tetragonal Zr2AgCu [P4/mmm, #123] | r²SCAN+SOC | atomic volume 18 A^3/atom
hexagonal Ni2B (dinickel boride) [P-62m, #189] | MACE-MPA-0 (machine-learned potential) | atomic volume 9 A^3/atom; vs measured: Ni2B (I4/mcm): volume = 8.82 Å³/atom (diffraction)
monoclinic Mg2Si2PSb3 [C2, #5] | DFT-LDA | atomic volume 27 A^3/atom
monoclinic Ba2Sn3O8 [C2/m, #12] | vdW-DF3-opt1 | atomic volume 16 A^3/atom
tetragonal MoRu2RhAl2 [P4mm, #99] | hybrid DFT (HSE06) | atomic volume 13 A^3/atom
trigonal InNiVBr6 [P312, #149] | hybrid DFT (HSE06) (remark: not the ground state) | atomic volume 27 A^3/atom
rhombohedral YSc2AlN4 [R-3m, #166], 6 GPa | r²SCAN+SOC | atomic volume 11 A^3/atom
monoclinic SrPdIn [C2/m, #12] | vdW-DF-cx | atomic volume 25 A^3/atom